First-principles data

## Ba2CoRuO6 (space group P6_3mc)
r²SCAN results
largest atomic moment: 1.44 μB
magnetisation: 0.00 T
lead of parallel spins over the best other order: -7 meV per magnetic atom

## GdPt (space group I4_1/amd)
r²SCAN results
largest atomic moment: 7.13 μB
magnetisation: 1.91 T
size of the spin polarisation at Fermi level: 31 %
lead of parallel spins over the best other order: 18 meV per magnetic atom
observed: GdPt (Pnma): net moment = 3.35 μB/atom (at 4.2 K, from the spontaneous magnetisation)

## NbCo3 (space group P63/mmc)
r²SCAN results
largest atomic moment: 1.22 μB
magnetisation: 0.00 T
size of the spin polarisation at Fermi level: 0.0 %
lead of parallel spins over the best other order: -6 meV per magnetic atom
observed: NbCo3 (C15, Fd-3m): saturation moment per atom = 0.128 μB

## Ce3Ni2B2N3 (space group I4/mmm)
r²SCAN results
remark: the magnetic order is undecided
largest atomic moment: 0.51 μB
magnetisation: 0.18 T
size of the spin polarisation at Fermi level: 12 %
lead of parallel spins over the best other order: 0.0 meV per magnetic atom

## Cu2MnFeS4 (space group P-42_1m)
r²SCAN results
largest atomic moment: 4.02 μB
magnetisation: 0.08 T
size of the spin polarisation at Fermi level: 56 %
lead of parallel spins over the best other order: -155 meV per magnetic atom

## WMn2B2 (space group Amm2)
r²SCAN results
largest atomic moment: 2.61 μB
magnetisation: 0.00 T
size of the spin polarisation at Fermi level: 0.0 %
lead of parallel spins over the best other order: -30 meV per magnetic atom

## GdAlWO6 (space group Pna21)
r2SCAN+U results
largest atomic moment: 6.88 μB
magnetisation: 0.00 T
lead of parallel spins over the best other order: -1 meV per magnetic atom

## Mn4Fe5Co (space group P4mm)
r²SCAN results
largest atomic moment: 3.70 μB